DFT results

HfCr4In3 (P4/mmm); hybrid DFT (HSE06) (remark: doubtful: it relaxed to a cell whose proportions differ from the given one's by over 8%; without LO-TO splitting); highest-frequency Γ mode without LO–TO splitting 180 cm^-1
C16H22Br6F2As2Sn (P-1, No. 2); vdW-DF2; calculated lowest direct bandgap 1.298 eV
AuKPSe3 (C2/m, No. 12), +1.2% strain applied along the [100] axis; hybrid DFT (HSE06); a-axis length 12.65 Å; length of lattice vector b 7.357 Å; lattice parameter c 8.181 Å; mass per unit volume 4.827 g/cm³; average nearest-neighbor distance 2.436 Å; d_min(Se–first shell) 2.134 Å; vs measured: AuKPSe3 (C2/m): a = 12.289, b = 7.21, c = 8.107 Å (single crystal, 298 K, single-crystal X-ray diffraction, on the paper's own axes)
C7H5BrO2 (P21); HSE06+D3(BJ); calculated lowest direct bandgap 3.118 eV
NiTa2Cl12 (P-1), -3.6% uniaxial strain along [100]; r2SCAN+rVV10; longest center-to-vertex distance in the Ta coordination polyhedron 2.465 Å; ⟨ε_⊥⟩ 0.864 %
Ca2Al2S2Se3 (P-3m1); HSE06+D3(BJ); calculated energy band gap 2.15 eV
FeK2F5 (P4/mmm, No. 123); DFT (r2SCAN); cell volume per atom 17.0 Å³ per atom; vs measured: FeK2F5 (C2/m): volume = 15.10 Å³/atom (296 K, diffraction)
GaZn2Y (Cmcm, No. 63); DFT (PBEsol); density of states N(E) averaged over approximately E_F ± 0.2 eV 0.299 states/eV per atom
ZnCd2MgTe4 (R3m, No. 160), R3m configuration, 20% heteroatomic pairs; hybrid DFT (HSE06); total energy minus that of the R3m configuration in which 40% of pairs are unlike 1.430 meV atom⁻¹
L12 Fe3Ge, biaxially strained by +3% in the (001) plane; r2SCAN+SOC; magnetic moment 1.96 μB/atom; vs measured: unstrained Fe3Ge (Pm-3m): net moment = 1.65 μB/atom (by magnetisation measurements)
Zn2HgBeS3Se (Cm, No. 8); DFT (r2SCAN); cell volume per atom 20.5 Å³ per atom
BeHgCdS3 (Imm2); MGGAC; hole effective mass (harmonic mean over directions) 0.457 m_0
PtTi2SiGe (Cmmm, No. 65); hybrid DFT (HSE06) (remark: doubtful: it includes the strain energy of another functional's geometry); relative energy vs. Pmc21 ordering 5.282 meV atom⁻¹
C2H4Sb4 (Cc, No. 9); rVV10; cell volume per atom 20.1 Å³ per atom
CrCuIn2S4 (Amm2, No. 38); DFT (PBEsol); density of states N(E) averaged over approximately E_F ± 0.2 eV 0.258 states/eV per atom; degree of spin polarisation around E_F 31.35 %; largest local magnetic moment (spin contribution) 3.733 Bohr magnetons
SrPtF6 (Fm-3m), +4.5% biaxial strain in the (001) plane; DFT (PBEsol) (remark: doubtful); hole effective mass (harmonic mean over directions) 7.143 m_0